Simulation summary

We ran DD-r2SCANH with spin-orbit coupling on BaGe₃O₄ (No. 190) and found that its theoretical E_gap is 3.75 eV. We ran r2SCAN meta-GGA on quartz-type boron arsenate and found that its theoretical E_gap is 5.19 eV. In the lab, Y2Mo3O12 (phase not stated) shows an optical gap of 4.1 eV (undoped, sol-gel sample, absorbs water, optical absorption). We ran r2SCAN meta-GGA on yttrium molybdate (No. 32) and found that its theoretical E_gap is 3.98 eV. We ran HSE06 hybrid DFT on ordered InSb₀.₂₅P₀.₇₅ (No. 38) and found that its theoretical E_gap is 0.30 eV. In experiments on AlZr (Cmcm), the band gap is 0 eV (metallic, no gap). We ran r2SCAN meta-GGA on AlZr (No. 225) and found that its theoretical E_gap is 0.00 eV. When TaZn2N3 (alloy, P63mc) is measured, the band gap is 2.4 eV (film, UV-Vis absorption). When TaZn₂N₃ (No. 36) is calculated with HSE06 hybrid DFT, the theoretical E_gap is 3.45 eV. We ran HSE06 hybrid DFT on NbNiAs (Pnma) and found that its theoretical E_gap is 0.00 eV. We ran HSE06 hybrid DFT on Y3Sc2Ga3O12 (Ia-3d) and found that its theoretical E_gap is 5.51 eV. We ran r2SCAN meta-GGA on Sr8Ca18HgO27 (R-3m) and found that its theoretical E_gap is 2.71 eV. When Nb₄PbSr₂₃O₃₂ (No. 8) is calculated with HSE06 hybrid DFT, the theoretical E_gap is 1.13 eV. When SiAsS (No. 2) is calculated with r2SCAN meta-GGA, the theoretical E_gap is 1.50 eV. When ordered Mg₀.₂₅Cd₀.₇₅S (No. 215) is calculated with DD-r2SCANH with spin-orbit coupling, the theoretical E_gap is 3.29 eV. We ran HSE06 hybrid DFT on HgAs₂O₆ (No. 162) and found that its theoretical E_gap is 2.57 eV. When Pr₂CaTe₄ (No. 10) is calculated with HSE06 hybrid DFT (remark: 4f levels left out), the theoretical E_gap is 1.07 eV. When Cu2ZnGeTe4 (I-42m) (no spin) is calculated with HSE06 hybrid DFT, the theoretical E_gap is 0.50 eV. We ran HSE06 hybrid DFT on Ca₁₆N₈IF₇ (No. 2) and found that its theoretical E_gap is 2.96 eV.